First-principles data

DFT (PBE) gives CNNi₂ (space group P4/mmm, no. 123) a density ρ of 7.033 g/cm3, a ⟨d_NN⟩ of 2.023 angstrom, a unit-cell parameter a of 2.861 angstrom, a unit-cell parameter c of 4.136 angstrom and a mean distance between the nickel site and the 6 closest atoms of 2.038 angstrom.
PET-OMat-S (machine-learned potential) gives marcasite-type RuSb₂ (+1.5% biaxial strain parallel to (100), zero out-of-plane strain) a lowest zone-center optical phonon frequency (negative if imaginary) of 86.40 cm⁻¹.
GFN1-xTB (tight binding) gives InGa2PAs2 (space group P3m1) (-2.4% uniaxial strain along [1-100]) a cell volume per atom of 23.9 Å³ per atom.
DFT (PBEsol) predicts that AlN₃Sc₂ (space group P3̄m1, no. 164) (+2.4% strain along the [0001] axis, no transverse cell relaxation) has a m_e* of 0.31 m_e.
DFT (PBE) gives beta-NbRu (remark: doubtful: the cell is unstable against strain in DFT) a C11 of 141.5 GPa, a C12 of 282.5 GPa and a C44 of 71.81 GPa.
DFT-LDA gives Se₂Te₃Zn₅ (space group I4̄m2, no. 119) an E_f of -0.35 eV/atom.
LAK predicts that Hf₃O₈Si (space group P2/m, no. 10) (3 GPa) has a harmonic mean of the directional hole effective masses of 2.075 m_e.
DFT (PBEsol) predicts that CuMg₃O₆Zn₂ (space group P3m1, no. 156) has an E_f of -1.87 eV/atom.
EAM (force field) predicts that TiNiCu2Al8 (space group P422) (-1.2% biaxial strain in the (110) plane) has a ΔE vs. the undeformed cell of 0.656 meV per atom and a mean in-plane stress (negative in compression) of -0.511 GPa.
DFT-LDA gives FePtPd3Ni3 (space group P-4m2) (+2.25% shear strain between [001] and [100]) a density of electronic states g(E) within roughly 0.2 eV on either side of the Fermi level of 1.317 states/eV per atom, a spin polarization ratio near the Fermi energy of -66.22 % and a maximum site-projected spin moment of 3.174 μB.
GFN1-xTB (tight binding) predicts that Al₂AsP (space group P3m1, no. 156) (+3% biaxial strain parallel to (0001), zero out-of-plane strain) (remark: without LO-TO splitting) has a top zone-centre optical mode of 362 cm⁻¹.
r2SCAN meta-GGA predicts that CsO (space group Immm, no. 71) (remark: without LO-TO splitting) has a top zone-centre optical mode of 825 cm⁻¹. Experimentally, CsO (Immm) has a highest zone-centre phonon of 742 cm⁻¹ (by Raman scattering).
rSCAN predicts that MgO (space group Fm-3m) (+1.5% uniaxial strain along [111]) has a m_e* of 0.34 m_e.
DFT-LDA predicts that Al₃C₄Hf₂ (space group P6₃/mmc, no. 194) has a density of electronic states g(E) within roughly 0.4 eV on either side of the Fermi level of 0.101 states/eV per atom.
MACE-MPA-0 (machine-learned potential) gives Na₂NbO₆Ta (space group R3, no. 146) (remark: without LO-TO splitting) a top zone-centre optical mode of 906 cm⁻¹.
r2SCAN meta-GGA gives NbS₈Sn₃ (space group Pm, no. 6) (remark: doubtful) a density of electronic states g(E) within roughly 0.4 eV on either side of the Fermi level of 0.169 states/eV per atom.